Simulation summary

[LDA] BaSrZr2O6 in P4/mmm, tetragonal (remark: doubtful): hole effective mass (harmonic mean over directions) = 1.183 m_0
[HSE06@PBE] rock-salt AgCl in Fm-3m, cubic, +1.5% shear strain between [001] and [110]: theoretical band gap = 2.3 eV [experimental value: unstrained AgCl (Fm-3m): band gap = 3.28 eV]
[PBE+D3] Sb3Al3PAs5 in P3m1, trigonal (remark: doubtful: it includes the strain energy of another functional's geometry): enthalpy of formation = -0.1 eV per atom
[AM05] NiSi in Pnma, orthorhombic, on the lattice of NiGe: theoretical band gap = 0.0 eV [experimental value: unstrained NiSi (Pnma): band gap = 0 eV (a metal, no gap)]
[PBEsol] HfW2Mo3N6 in P-3m1, trigonal, +1.5% biaxial strain in the (11-20) plane: strain component in the direction normal to (11-20) = -1.039 %
[LAK] WPF in P-6m2, hexagonal: density of states within about 0.2 eV of the Fermi energy = 0.726 states/eV per atom
[r2SCAN] Zr2WVO8 in Cmmm, orthorhombic, -1.5% biaxial strain in the (001) plane, other dimensions held: magnetic moment per atom = 0.2 μB per atom
[PBE] BaSr2Sn3O9 in Cmmm: theoretical direct band gap = 1.060 eV
[r2SCAN] HfTiC2 in C2/m, monoclinic: shortest C nearest-neighbour distance = 2.192 Å, longest C–X distance (X = first-shell neighbor) = 2.306 Å
[PBEsol] Ag9InSbBi in P3m1, trigonal: density of states within about 0.4 eV of the Fermi energy = 0.310 states/eV per atom
[rev-vdW-DF2] orthorhombic SnSe in Pnma, orthorhombic: cell volume per atom = 27 A^3/atom [experimental value: SnSe (Fm-3m): volume = 27.27 Å³/atom (diffraction)]
[WC] η′-Cu6Sn5, -3% biaxial strain in the (001) plane: density of states within about 0.4 eV of the Fermi energy = 0.314 states/eV per atom
[r2SCAN] MgB2 in P6/mmm, hexagonal, on the lattice of HoB2: elastic stiffness coefficient c13 = -23.71 GPa, elastic stiffness coefficient c33 = 158.5 GPa, elastic stiffness coefficient c44 = 29.76 GPa, Hill-averaged Poisson ratio = 0.109, speed of sound (longitudinal, polycrystalline) = 8.369 km s⁻¹, transverse sound velocity v_t of the polycrystalline aggregate = 5.545 km s⁻¹
[EAM (force field)] Co2Cu in P-3m1, trigonal: cell volume per atom = 11 A^3/atom
[PET-OMat-S+D3(BJ) (machine-learned potential)] zinc-blende GaN: Vickers hardness predicted by an empirical model = 16.22 GPa, speed of sound (longitudinal, polycrystalline) = 7.255 km s⁻¹, transverse sound velocity v_t of the polycrystalline aggregate = 4.218 km s⁻¹, Debye temperature (elastic) = 617.0 K [experimental value: Knoop hardness = 1830 kgf/mm², or 17.95 GPa (zincblende); GaN (P63mc): transverse speed of sound = 4.444 km/s (single crystal, average of measured single-crystal elastic constants), Debye temperature = 600 K (298 K); GaN (wurtzite, P63mc): longitudinal speed of sound = 8 km/s]
[LDA] Tl2BiAsSnS6 in P3, trigonal: cell volume per atom = 25 A^3/atom
[HSE06] Sn6SSe2Te3 in C2/m, monoclinic, +1% biaxial strain in the (001) plane (remark: doubtful: the step to a band edge, which was taken from another method's bands, may not hold here): theoretical band gap = 0.0 eV
[PBEsol] NbAs in I41md, tetragonal, +1% biaxial strain in the (110) plane: a-axis lattice constant = 3.450 Å, unit-cell edge length c = 11.71 Å, crystallographic density D_x = 7.996 g/cm3, average nearest-neighbor distance = 2.606 Å, shortest Nb nearest-neighbour distance = 2.606 Å, longest Nb–X distance (X = first-shell neighbor) = 2.638 Å [experimental value: unstrained NbAs (NbAs type, I41md): a = 3.452, c = 11.68 Å; unstrained NbAs (tetragonal, I41md): density = 7.93 g/cm³]
[PET-OMat-S+D3(BJ) (machine-learned potential)] In2GaP3 in Cmc21, orthorhombic: cell volume per atom = 24 A^3/atom
[PBEsol] Pb2BiNbO6 in P4/mmm, tetragonal: density of states within about 0.2 eV of the Fermi energy = 0.207 states/eV per atom
[PBE+U] LiYFeF6 in Cc, monoclinic: largest on-site spin moment = 3.790 μ_B
[PBE] GaBPSb in R3m, rhombohedral: cell volume per atom = 20 A^3/atom
[PW91] Li2PbSi in P63/mmc, hexagonal, at 1 GPa: cell volume per atom = 22 A^3/atom
[PET-MAD-S 1.6 (machine-learned potential)] TiNbAl4 in Amm2, orthorhombic: bulk modulus = 114 GPa